stishovite (silicon dioxide), O-site F (F$_{O}$), 12.5% F doping by PBEsol => calculated widest gap in the density of states around E$_{F}$ 3.103 eV, calculated electronic gap between occupied and empty levels 0.000 eV [experimental value: undoped SiO2 (P42/mnm): optical gap 8.75 eV (single crystal, 290 K, optical absorption threshold)]
monoclinic GeSi$_{2}$N$_{4}$ (P2$_{1}$/m), neutral missing N atom (V$_{N}$) (site 4 of 4), supercell of 28 atoms by HSE06+D3(BJ) => calculated widest gap in the density of states around E$_{F}$ 1.903 eV, calculated electronic gap between occupied and empty levels 0.000 eV
zinc-blende AlAs (F-43m) by HSE06@PBE => calculated widest gap in the density of states around E$_{F}$ 2.130 eV, calculated electronic gap between occupied and empty levels 2.130 eV [experimental value: band gap 2.2 eV (298 K)]
orthorhombic Mo$_{2}$S$_{3}$Se (Pmn2$_{1}$), S-site As (As$_{S}$) (site 3 of 3), 1-in-12 replacement by GFN1-xTB (tight binding) (remark: doubtful: it relaxed to a cell whose proportions differ from the given one's by over 8%) => calculated widest gap in the density of states around E$_{F}$ 0.812 eV, calculated electronic gap between occupied and empty levels 0.000 eV [experimental value: Mo2S3Se (alloy, P63/mmc): optical gap 1.79 eV (1 layer, photoluminescence)]
tetragonal strontium tungsten oxide (I4$_{1}$/amd), W-site vanadium, 12.5% V doping by r²SCANh => calculated widest gap in the density of states around E$_{F}$ 4.051 eV, calculated electronic gap between occupied and empty levels 1.025 eV, total spin magnetic moment of the cell 1 μB, highest spin magnetic moment among all atomic sites 0.256 μB
rhombohedral SnZnTe$_{2}$ (R3m), Zn-site Hg (Hg$_{Zn}$), 1-in-7 replacement by r²SCAN+D3(BJ) => calculated widest gap in the density of states around E$_{F}$ 0.468 eV, calculated electronic gap between occupied and empty levels 0.468 eV
ZnH$_{2}$O$_{2}$, neutral missing H atom (V$_{H}$) in a sheet, supercell of 35 atoms by PBE => calculated widest gap in the density of states around E$_{F}$ 2.180 eV, calculated electronic gap between occupied and empty levels 0.135 eV
rutile magnesium difluoride, F-site O (O$_{F}$), 25% O doping, -2.4% biaxial strain in the (001) plane by HSE06@PBE => calculated widest gap in the density of states around E$_{F}$ 4.025 eV, calculated electronic gap between occupied and empty levels 3.331 eV, total spin magnetic moment of the cell 1 μB, highest spin magnetic moment among all atomic sites 0.508 μB [experimental value: undoped MgF2 (P42/mnm): band gap 12.0 eV]
cubic Na$_{3}$CaLuSe$_{4}$ (P$\bar{4}$3m), neutral Na-on-Lu antisite (Na$_{Lu}$), supercell of 36 atoms by r2SCAN => calculated widest gap in the density of states around E$_{F}$ 2.970 eV, calculated electronic gap between occupied and empty levels 0.000 eV
orthorhombic dicalcium silicide by r2SCAN => calculated widest gap in the density of states around E$_{F}$ 0.533 eV, calculated electronic gap between occupied and empty levels 0.533 eV [experimental value: band gap 0.9 eV (298 K)]
alpha-trisilicon tetranitride (P31c), neutral native Si interstitial (Si$_{i}$), supercell of 28 atoms by PBE0@PBE (remark: doubtful) => calculated widest gap in the density of states around E$_{F}$ 2.416 eV [experimental value: undoped Si3N4 (P31c): optical gap 5.6 eV (powder, diffuse reflectance edge)]
2H-tungsten(IV) selenide (P6$_{3}$/mmc), W-site vanadium, 12.5% V doping, -0.5% biaxial strain in the (0001) plane by HSE06 (remark: doubtful) => calculated widest gap in the density of states around E$_{F}$ 0.778 eV, total spin magnetic moment of the cell 0.500 μB, highest spin magnetic moment among all atomic sites 0.656 μB [experimental value: undoped WSe2 (2H, P63/mmc): band gap 1.2 eV]